At the LDA level, monoclinic TiP4 in C2/m, monoclinic shows a near-Fermi-level density of states (DOS, window half-width ≈ 0.2 eV) of 0.442 states/eV per atom, an unscreened plasma energy averaged over polarisation directions of 3.799 eV and a directionally averaged resistivity–mean free path product of 16.73 10⁻¹⁶ Ω m².
According to PBEsol+D3, orthorhombic SrAu2GeSn in Imm2, orthorhombic has a near-Fermi-level density of states (DOS, window half-width ≈ 0.2 eV) of 0.305 states/eV per atom.
At the HSE06 level, La3Zn2Ga in P4/mmm (-1.5% biaxial strain in the (100) plane) shows a near-Fermi-level density of states (DOS, window half-width ≈ 0.2 eV) of 0.905 states/eV per atom, a strain energy of 2.568 meV/atom and an average of the two in-plane principal stresses (tension taken as positive) of -0.989 GPa.
According to AM05+SOC, hexagonal CeCuGe in P63/mmc, hexagonal ((0001) in-plane biaxial strain of -0.8%) has a near-Fermi-level density of states (DOS, window half-width ≈ 0.2 eV) of 2.805 states/eV per atom, a largest on-site spin moment of 0.627 μB and a largest absolute orbital contribution to an atom's magnetic moment of 0.429 μB. In experiments on unstrained CeCuGe (P63/mmc), the ordered moment is 1.11 μB (for Ce, 1.5 K, neutron powder diffraction).
According to r2SCAN-L, tetragonal CuAuAgIn in I-4m2, tetragonal (lattice parameters set to PdAuAgIn values) has a near-Fermi-level density of states (DOS, window half-width ≈ 0.2 eV) of 0.296 states/eV per atom and an avg. Fermi velocity vF of 12.57 10⁵ m/s.
According to vdW-DF2, V5Au in Cmmm has a near-Fermi-level density of states (DOS, window half-width ≈ 0.2 eV) of 0.970 states/eV per atom.
According to WC, trigonal HfNb3CN3 in P3m1, trigonal (lattice parameters set to HfZr3CN3 values) has a near-Fermi-level density of states (DOS, window half-width ≈ 0.2 eV) of 0.387 states/eV per atom.
According to r2SCAN, tetragonal Ga2PN in P4/mmm, tetragonal ((001) in-plane biaxial strain of -2.4%) has a near-Fermi-level density of states (DOS, window half-width ≈ 0.2 eV) of 0.337 states/eV per atom, an avg. Fermi velocity vF of 5.777 10⁵ m/s, a strain energy of 14.28 meV/atom and an average of the two in-plane principal stresses (tension taken as positive) of -7.395 GPa.
At the LDA level, tetragonal La3ZnIn2 in P4/mmm, tetragonal ((001) in-plane biaxial strain of +0.75%) shows a near-Fermi-level density of states (DOS, window half-width ≈ 0.2 eV) of 0.853 states/eV per atom, a strain energy of 0.379 meV/atom and an average of the two in-plane principal stresses (tension taken as positive) of 0.348 GPa.
At the r2SCAN-L level, orthorhombic SrZn2GaGe in Imm2, orthorhombic shows a near-Fermi-level density of states (DOS, window half-width ≈ 0.2 eV) of 0.207 states/eV per atom.
According to r2SCAN, tetragonal Nb2Pt3 in I4/mmm, tetragonal has a near-Fermi-level density of states (DOS, window half-width ≈ 0.2 eV) of 0.899 states/eV per atom.
At the OFR2 level, bcc Li (-2.4% axial strain in the [001] direction) shows a near-Fermi-level density of states (DOS, window half-width ≈ 0.2 eV) of 0.470 states/eV per atom, an avg. Fermi velocity vF of 8.477 10⁵ m/s, an unscreened plasma energy averaged over polarisation directions of 6.841 eV, an in-plane Drude plasma frequency of 6.828 eV, a c-axis unscreened plasma energy of 6.868 eV and a directionally averaged resistivity–mean free path product of 9.201 10⁻¹⁶ Ω m². In the lab, unstrained Li (Im-3m) shows a plasma energy of 6.4 eV (by fitting optical data) and a plasma energy of 6.4 eV (Drude fit to optical data).
At the PBEsol level, tetragonal FeCoNi2 in P4/mmm, tetragonal (under biaxial strain of +2% in the (001) plane, other dimensions fixed) shows a near-Fermi-level density of states (DOS, window half-width ≈ 0.2 eV) of 0.807 states/eV per atom, an avg. Fermi velocity vF of 3.175 10⁵ m/s, a spin polarisation near the Fermi level of -60.40 %, a largest on-site spin moment of 2.784 μB, a strain energy of 12.80 meV/atom and an average of the two in-plane principal stresses (tension taken as positive) of 8.877 GPa.
According to HSE12s+SOC, tetragonal Zr2N in P42/mnm, tetragonal has a near-Fermi-level density of states (DOS, window half-width ≈ 0.2 eV) of 0.377 states/eV per atom.
According to HSE06, orthorhombic ScV5 in Cmmm, orthorhombic has a near-Fermi-level density of states (DOS, window half-width ≈ 0.2 eV) of 0.961 states/eV per atom.
According to r2SCAN, TaW4Nb in Cmm2 has a near-Fermi-level density of states (DOS, window half-width ≈ 0.2 eV) of 0.490 states/eV per atom, an unscreened plasma energy averaged over polarisation directions of 6.220 eV and a directionally averaged resistivity–mean free path product of 9.827 10⁻¹⁶ Ω m².
At the HSE06 level, rhombohedral Ta2Cr3Mn in R-3m, rhombohedral shows a near-Fermi-level density of states (DOS, window half-width ≈ 0.2 eV) of 0.664 states/eV per atom.
At the HSE06 level, Hf2In2N in R-3m (at 4 GPa) shows a near-Fermi-level density of states (DOS, window half-width ≈ 0.2 eV) of 0.294 states/eV per atom.
According to PBEsol, BaLu2Ag3 in P4/mmm has a near-Fermi-level density of states (DOS, window half-width ≈ 0.2 eV) of 0.597 states/eV per atom, an unscreened plasma energy averaged over polarisation directions of 4.579 eV, an in-plane Drude plasma frequency of 5.210 eV, a c-axis unscreened plasma energy of 2.933 eV, a directionally averaged resistivity–mean free path product of 13.76 10⁻¹⁶ Ω m² and a resistivity–mean free path product in the basal plane of 11.09 10⁻¹⁶ Ω m².
According to HSE06, Y2PtCu in Fm-3m (on the lattice of Y2PtAg) has a near-Fermi-level density of states (DOS, window half-width ≈ 0.2 eV) of 0.495 states/eV per atom and an avg. Fermi velocity vF of 7.279 10⁵ m/s.
According to r2SCAN, rhombohedral CoNi3 in R-3m, rhombohedral ((0001) in-plane biaxial strain of +0.8%) has a near-Fermi-level density of states (DOS, window half-width ≈ 0.2 eV) of 1.091 states/eV per atom, an avg. Fermi velocity vF of 3.375 10⁵ m/s, a spin polarisation near the Fermi level of -74.35 %, a largest on-site spin moment of 1.948 μB, a strain energy of 2.194 meV/atom and an average of the two in-plane principal stresses (tension taken as positive) of 3.834 GPa. When unstrained CoNi3 (alloy, Fm-3m) is measured, the ordered moment is 1.9 μB (for Co, neutron diffuse scattering).
According to HSE06, cubic ZnRh2In in Fm-3m, cubic has a near-Fermi-level density of states (DOS, window half-width ≈ 0.2 eV) of 0.260 states/eV per atom.
At the r2SCAN+SOC level, tetragonal Ca2AgSn in P4/mmm, tetragonal shows a near-Fermi-level density of states (DOS, window half-width ≈ 0.2 eV) of 0.413 states/eV per atom.
At the LDA level, Rb2MoI4Br2 in I4/mmm shows a near-Fermi-level density of states (DOS, window half-width ≈ 0.2 eV) of 0.481 states/eV per atom, a spin polarisation near the Fermi level of 99.67 % and a largest on-site spin moment of 1.702 μB.
At the HSE03 level, orthorhombic ordered GdCoSi2.5Ge0.5 in Amm2, orthorhombic shows a near-Fermi-level density of states (DOS, window half-width ≈ 0.2 eV) of 0.238 states/eV per atom, a spin polarisation near the Fermi level of 0.45 % and a largest on-site spin moment of 7.078 μB.
According to MS2, Lu3AlC in Pm-3m (on the lattice of Sc3AlC) has a near-Fermi-level density of states (DOS, window half-width ≈ 0.2 eV) of 0.200 states/eV per atom.
According to HSE06, trigonal Pb4Si3C in P3m1, trigonal has a near-Fermi-level density of states (DOS, window half-width ≈ 0.2 eV) of 0.162 states/eV per atom, a GH of 31.55 GPa, a Hill Young's modulus EH of 79.37 GPa, a C11 of 98.29 GPa, a C12 of 38.70 GPa and a C13 of 23.01 GPa.
At the r2SCAN level, hexagonal Ru5Pt in P-6m2, hexagonal shows a near-Fermi-level density of states (DOS, window half-width ≈ 0.2 eV) of 0.891 states/eV per atom, an unscreened plasma energy averaged over polarisation directions of 7.286 eV, an in-plane Drude plasma frequency of 7.896 eV, a c-axis unscreened plasma energy of 5.880 eV, a directionally averaged resistivity–mean free path product of 5.564 10⁻¹⁶ Ω m² and a resistivity–mean free path product in the basal plane of 4.812 10⁻¹⁶ Ω m².
According to PBEsol, ZrTiPt2Cu2In2 in P-4m2 has a near-Fermi-level density of states (DOS, window half-width ≈ 0.2 eV) of 0.420 states/eV per atom.
At the LDA level, tetragonal Co2NiMgN in P4/mmm, tetragonal shows a near-Fermi-level density of states (DOS, window half-width ≈ 0.2 eV) of 1.061 states/eV per atom, a spin polarisation near the Fermi level of -7.73 % and a largest on-site spin moment of 0.579 μB.
According to optB88-vdW, MgYSn2 in I4/mmm has a near-Fermi-level density of states (DOS, window half-width ≈ 0.2 eV) of 0.434 states/eV per atom and an avg. Fermi velocity vF of 6.360 10⁵ m/s.
According to r2SCAN, tetragonal TaNbN in P4/nmm, tetragonal has a near-Fermi-level density of states (DOS, window half-width ≈ 0.2 eV) of 0.527 states/eV per atom, a GH of 114.6 GPa, a Hill Young's modulus EH of 301.0 GPa, a C11 of 455.4 GPa, a C12 of 175.3 GPa and a C13 of 189.4 GPa.